LaGe$_{5}$ (space group Immm, #71) by r2SCAN → cell length a 3.982 Å, b lattice parameter 6.332 Å, unit cell dimension c 10.08 Å, mass per unit volume 6.562 g cm⁻³, mean nearest-neighbor separation 2.687 Å, minimum first-shell distance around La 3.166 Å [expt.: a = 4.029, b = 6.307, c = 9.978 Å (single crystal, single-crystal X-ray diffraction, on the paper's own axes)]
InAlWO6 (space group P-31c) by r2SCAN → cell length a 4.982 Å, unit cell dimension c 9.186 Å, mass per unit volume 7.091 g cm⁻³, mean nearest-neighbor separation 1.932 Å
Zr$_{2}$N$_{2}$S (space group P$\bar{3}$m1, #164), -2.4% axial strain in the [0001] direction by r2SCAN → cell length a 3.641 Å, unit cell dimension c 6.284 Å, mass per unit volume 5.583 g cm⁻³, mean nearest-neighbor separation 2.275 Å, minimum first-shell distance around Zr 2.143 Å, maximum first-shell bond length around zirconium 2.146 Å [expt.: unstrained Zr2N2S (P-3m1): a = 3.605, c = 6.421 Å (powder, diffraction)]
Mg2GeO4 (space group Fd-3m) by r2SCAN → cell length a 8.242 Å, mass per unit volume 4.396 g cm⁻³, mean nearest-neighbor separation 1.864 Å, minimum pair distance r$_{min}$ around Mg sites 2.060 Å [expt.: a = 8.248 Å (spinel), density = 4.38 g/cm³ (spinel)]
Ba$_{4}$SeTe$_{3}$ (space group Cmmm, #65), (001) in-plane biaxial strain of +1.6% by r2SCAN → cell length a 10.01 Å, b lattice parameter 14.15 Å, unit cell dimension c 4.864 Å, mass per unit volume 4.875 g cm⁻³, mean nearest-neighbor separation 3.468 Å, minimum first-shell distance around Te 3.490 Å
Al$_{3}$InB$_{2}$P$_{6}$ (space group P3m1, #156) by r2SCAN → cell length a 3.683 Å, unit cell dimension c 18.71 Å, mass per unit volume 3.047 g cm⁻³, mean nearest-neighbor separation 2.208 Å
Pb2ZrTiO6 (space group Cm), -3% biaxial strain in the (010) plane by HSE06 → cell length a 5.794 Å, b lattice parameter 5.913 Å, unit cell dimension c 7.717 Å, mass per unit volume 8.159 g cm⁻³, mean nearest-neighbor separation 1.992 Å, minimum first-shell distance around Ti 1.819 Å
Au$_{2}$LaSrP$_{2}$ (space group P$\bar{3}$m1, #164) by r2SCAN → cell length a 4.296 Å, unit cell dimension c 8.579 Å, mass per unit volume 8.265 g cm⁻³, mean nearest-neighbor separation 2.737 Å, minimum first-shell distance around La 3.207 Å, maximum first-shell bond length around lanthanum 3.270 Å
ZrNiAl-type SnPdLa, +4.5% axial strain in the [11$\bar{2}$0] direction by r2SCAN → cell length a 7.735 Å, unit cell dimension c 4.147 Å, mass per unit volume 8.226 g cm⁻³, mean nearest-neighbor separation 2.953 Å, minimum first-shell distance around La 3.115 Å, maximum first-shell bond length around lanthanum 3.540 Å
SnMoW (space group I4/mmm, #139) by r2SCAN → cell length a 3.196 Å, unit cell dimension c 21.94 Å, mass per unit volume 11.81 g cm⁻³, mean nearest-neighbor separation 2.737 Å, minimum first-shell distance around Sn 2.854 Å, maximum first-shell bond length around tin 3.237 Å
Al$_{4}$InAs$_{3}$Sb$_{2}$ (space group Imm2, #44) by r2SCAN → cell length a 4.220 Å, b lattice parameter 4.220 Å, unit cell dimension c 29.77 Å, mass per unit volume 4.329 g cm⁻³, mean nearest-neighbor separation 2.554 Å
MnMo$_{2}$W (space group Imm2, #44) by r2SCAN → cell length a 4.339 Å, b lattice parameter 4.340 Å, unit cell dimension c 6.141 Å, mass per unit volume 12.37 g cm⁻³, mean nearest-neighbor separation 2.658 Å, average distance from Mn to its 8 nearest neighbors 2.658 Å
CaF$_{2}$ (space group P4$_{2}$/mnm, #136) by PBEsol → cell length a 5.159 Å, unit cell dimension c 3.551 Å, mass per unit volume 2.744 g cm⁻³, mean nearest-neighbor separation 2.244 Å [expt.: CaF2 (Fm-3m): density = 3.19 g/cm³ (298 K, Eu-activated)]
AlGa$_{2}$PAs$_{2}$ (space group P3m1, #156), P = 2 GPa by PBEsol → cell length a 3.925 Å, unit cell dimension c 9.606 Å, mass per unit volume 4.500 g cm⁻³, mean nearest-neighbor separation 2.387 Å, minimum first-shell distance around P 2.348 Å, maximum first-shell bond length around phosphorus 2.378 Å
YScSn (space group P4/nmm) by r2SCAN → cell length a 4.416 Å, unit cell dimension c 8.153 Å, mass per unit volume 5.275 g cm⁻³, mean nearest-neighbor separation 3.114 Å
rock-salt SrO (space group Fm-3m) by r2SCAN → cell length a 5.160 Å, mass per unit volume 5.010 g cm⁻³, mean nearest-neighbor separation 2.580 Å, minimum pair distance r$_{min}$ around Sr sites 2.580 Å [expt.: a = 5.15 Å (rock salt), density = 4.9 g/cm³]
ZnPdY (space group Cmcm, #63) by r2SCAN → cell length a 4.331 Å, b lattice parameter 9.835 Å, unit cell dimension c 5.467 Å, mass per unit volume 7.436 g cm⁻³, mean nearest-neighbor separation 2.763 Å
CdAg$_{2}$GeSe$_{2}$Te$_{2}$ (space group C2, #5) by r2SCAN → cell length a 13.77 Å, b lattice parameter 6.133 Å, unit cell dimension c 6.107 Å, mass per unit volume 5.793 g cm⁻³, mean nearest-neighbor separation 2.549 Å, cell angle beta (conventional cell) 115.2 degrees
CNH$_{6}$F (space group R3m, #160), (0001) in-plane biaxial strain of +1% by HSE06+D3 → cell length a 4.412 Å, mass per unit volume 1.145 g cm⁻³, mean nearest-neighbor separation 1.127 Å, minimum first-shell distance around F 1.606 Å, maximum first-shell bond length around fluorine 1.606 Å, lattice strain Δd/d$_{0}$ of the (0001) planes -1.194 %
half-Heusler BiPdDy by PBEsol (remark: not the ground state) → cell length a 6.648 Å, mass per unit volume 10.81 g cm⁻³, mean nearest-neighbor separation 2.878 Å [expt.: a = 6.634 Å (300 K, powder X-ray diffraction)]
Zn$_{2}$Cd$_{3}$Te$_{5}$ (space group I$\bar{4}$m2, #119) by r2SCAN → cell length a 4.496 Å, unit cell dimension c 32.13 Å, mass per unit volume 5.657 g cm⁻³, mean nearest-neighbor separation 2.735 Å
GaFe$_{3}$ (space group Immm, #71), +2% axial strain in the [010] direction by r2SCAN → cell length a 3.015 Å, b lattice parameter 4.106 Å, unit cell dimension c 7.970 Å, mass per unit volume 7.985 g cm⁻³, mean nearest-neighbor separation 2.474 Å, minimum first-shell distance around Fe 2.449 Å
Mg$_{2}$SrTeO$_{6}$ (space group R$\bar{3}$, #148) by r2SCAN → cell length a 5.563 Å, unit cell dimension c 14.20 Å, mass per unit volume 4.709 g cm⁻³, mean nearest-neighbor separation 2.002 Å, minimum first-shell distance around Sr 2.480 Å, maximum first-shell bond length around strontium 2.480 Å
stishovite (SiO2) (space group P42/mnm) by PBEsol → cell length a 4.194 Å, unit cell dimension c 2.683 Å, mass per unit volume 4.228 g cm⁻³, mean nearest-neighbor separation 1.768 Å, average distance from Si to its 6 nearest neighbors 1.783 Å [expt.: a = 4.177, c = 2.665 Å (single crystal, 297 K, single-crystal X-ray diffraction), density = 4.2874 g/cm³ (stishovite, tetragonal, X-ray)]
KAu2PSe4 (space group I222), at 6 GPa by HSE06 → cell length a 6.408 Å, b lattice parameter 7.588 Å, unit cell dimension c 7.751 Å, mass per unit volume 6.872 g cm⁻³, mean nearest-neighbor separation 2.389 Å, minimum first-shell distance around P 2.203 Å
La2Sc (space group Cmcm) by r2SCAN → cell length a 11.33 Å, b lattice parameter 6.191 Å, unit cell dimension c 5.684 Å, mass per unit volume 5.378 g cm⁻³, mean nearest-neighbor separation 3.404 Å
YZn2Ga2 (space group I4/mmm) by PBEsol → cell length a 4.067 Å, unit cell dimension c 10.62 Å, mass per unit volume 6.786 g cm⁻³, mean nearest-neighbor separation 2.565 Å
GeSi9 (space group Imm2) by r2SCAN → cell length a 3.862 Å, b lattice parameter 19.30 Å, unit cell dimension c 5.459 Å, mass per unit volume 2.656 g cm⁻³, mean nearest-neighbor separation 2.357 Å
Tl3Ga3SeS2Te3 (space group P1), at 1 GPa by rVV10 → cell length a 6.359 Å, b lattice parameter 6.559 Å, unit cell dimension c 8.706 Å, mass per unit volume 6.683 g cm⁻³, mean nearest-neighbor separation 2.556 Å, minimum first-shell distance around S 2.284 Å
hexagonal LiO by r2SCAN → cell length a 3.112 Å, unit cell dimension c 7.595 Å, mass per unit volume 2.392 g cm⁻³, mean nearest-neighbor separation 1.783 Å, minimum first-shell distance around O 1.528 Å, maximum first-shell bond length around oxygen 1.528 Å [expt.: a = 3.142, c = 7.65 Å (experimental geometry quoted from Föppl), density = 2.297 g/cm³]
Sc$_{7}$ZrSb$_{4}$ (space group I$\bar{4}$2m, #121) by r2SCAN → cell length a 5.975 Å, unit cell dimension c 15.60 Å, mass per unit volume 5.327 g cm⁻³, mean nearest-neighbor separation 2.956 Å
pyrite-type PbO2 (space group Pa-3) by r2SCAN → cell length a 5.367 Å, mass per unit volume 10.28 g cm⁻³, mean nearest-neighbor separation 2.191 Å, average distance from Pb to its 6 nearest neighbors 2.191 Å [expt.: PbO2 (plattnerite, P42/mnm): density = 9.64 g/cm³]